DFT-r2SCAN run on Ba4YBi2TaO12 (R3) finished: ΔEf = -2.73 eV/atom
r²SCAN+rVV10, with independent particles run on tetragonal intermetallic Li2MgCdBi2 (P-4m2), gap: own, wavelength: 365, period: 100, width: 30, height: 150 finished: refractive index n of the film at 365 nm = 4.07, optical constant k of the film at 365 nm = 2.57
DFT-HSE06 run on hexagonal barium strontium silver telluride (Ba3Sr3Ag4Te14) (P63/m) finished: calculated Eg (direct) = 1.35 eV
G0W0@r²SCAN run on MgIn (P4/mmm) finished: hot-electron lifetime at 2 eV (G0W0) = 10.9 fs, electron inelastic mean free path λ at 2 eV in the G0W0 approximation = 16.4 nm, electron inelastic mean free path λ at 5 eV in the G0W0 approximation = 3.6 nm, inelastic lifetime τ of 2 eV holes in the G0W0 approximation = 9.0 fs, inelastic scattering length of holes at 2 eV in the G0W0 approximation = 11.7 nm
DFT-r2SCAN run on monoclinic titanium tin oxide (Ti2SnO6) (C2/m), (201) face finished: surface formation energy = 0.74 J/m2
r²SCAN+U run on orthorhombic iron fluoride (Fe2F7) (Imma) finished: elastic shear modulus = 21 GPa, E = 52 GPa
DFT-HSE06 run on Ta5Nb3O12 (R-3) finished: ΔEf = -2.50 eV/atom
r²SCAN, quasi-harmonic to first order run on HfZrNbAl (Amm2) finished: mean linear thermal expansion coefficient at room temperature from r2SCAN = 7.9 10⁻⁶/K, average linear thermal expansion coefficient from 300 to 1000 K calculated with r2SCAN = 8.5 10⁻⁶/K, Grüneisen γ (300 K, r²SCAN) = 1.40, thermal pressure coefficient αK_T at room temperature calculated with r²SCAN = 2.86 MPa/K
DFT-r2SCAN run on rhombohedral intermetallic Ta6Zn7 (R-3m), (11-20) face finished: vacuum work function = 4.67 eV
DFT-r2SCAN run on cubic Si5As6H2 (I-43m) finished: volume per atom = 22.3 Å³/atom
DFT-r2SCAN run on orthorhombic tin tungsten oxide (SnWO4) (Pnna) finished: crystal density = 7.36 g/cm³, E_hull (compound itself excluded from the hull) = 2 meV per atom, energy of cohesion = 5.79 eV/atom
DFT-r2SCAN run on tetragonal intermetallic CaCo4 (I4/mmm), (001) face finished: vacuum work function = 2.78 eV
strained cells' stresses (r²SCAN+rVV10) run on BaCu2SiTe4 (Cc), temperature: 600, bands: hse06, carriers: holes, doping: 19 finished: longitudinal (P-wave) modulus fed into AMSET = 61 GPa
DFT-r2SCAN run on Zr3SiO8 (I-42m), (001) surface finished: surface formation energy = 1.39 J/m2
DFT-r2SCAN run on tetragonal LaLuTi2O5S2 (I4mm) finished: elastic shear modulus = 63 GPa, E = 165 GPa
DFT-HSE06 run on Bi2O3 (Pbcn) finished: volume per atom = 18.5 Å³/atom [expt.: Bi2O3 (P-421c): volume = 16.91 Å³/atom (diffraction)]
DFT-r2SCAN run on rhombohedral Ba6Gd2Te3O18 (R-3m) finished: elastic shear modulus = 57 GPa, E = 147 GPa
r²SCAN+DMFT at 600 K with no U on the anions run on orthorhombic magnesium vanadium oxide (MgV3O7) (Pmmn), double counting: following, bands: r2scan, kelvin: 600, wavelength: 633 finished: paramagnetic-phase gap from DMFT optics = 1.4 eV, reflectance at a wavelength of 633 nm from dynamical mean-field theory = 14 %, DMFT absorption coefficient at 633 nm = 3.9 per μm, threshold energy hν for an absorption coefficient of 5 per μm (insulator, DMFT) = 2.2 eV, DMFT-calculated solar absorptivity at a film thickness of 200 nm = 37 %
Boltzmann transport at a constant relaxation time (r²SCAN's bands fitted to HSE06's, with spin-orbit coupling) run on orthorhombic strontium cadmium oxide (SrCdO2) (Pmmn) finished: power factor S²σ at optimal electron doping at 600 K for a relaxation time of 10 fs = 6.3 μW/(cm K²), (S²σ)_max for electron doping along the highest-PF axis (CRTA, τ = 10 fs, T = 600 K) = 7.1 μW/(cm K²), maximum p-type power factor at 600 K (τ = 10 fs) = 145.5 μW/(cm K²), best-axis power factor S²σ at optimal hole doping at 600 K for a relaxation time of 10 fs = 182.6 μW/(cm K²), m*_cond (p = 10²¹ cm⁻³, T = 600 K) = 1.42 mₑ, CRTA Seebeck coefficient α at a p-type doping level of 10²¹ cm⁻³ and 600 K = 271 μV K⁻¹
DFT-r2SCAN run on rhombohedral copper gallium oxide (Cu2GaO4) (R-3m) finished: volume per atom = 10.3 Å³/atom
DFT-r2SCAN run on orthorhombic Ba2GeAs2P2 (I212121), temperature: 600, phases: crystal finished: crystal volume V at T = 600 K from ab initio MD = 29.11 Å³/atom
DFT-HSE06 run on LiCa2SbO (P4/mmm) finished: calculated Eg (direct) = 0.95 eV
DFT-r2SCAN run on trigonal Th2SiH2S (P-3m1) finished: volume per atom = 17.9 Å³/atom
DFT-r2SCAN run on cubic barium bismuth mercury oxide (Ba2BiHgO6) (Fm-3m) finished: ΔEf = -1.65 eV/atom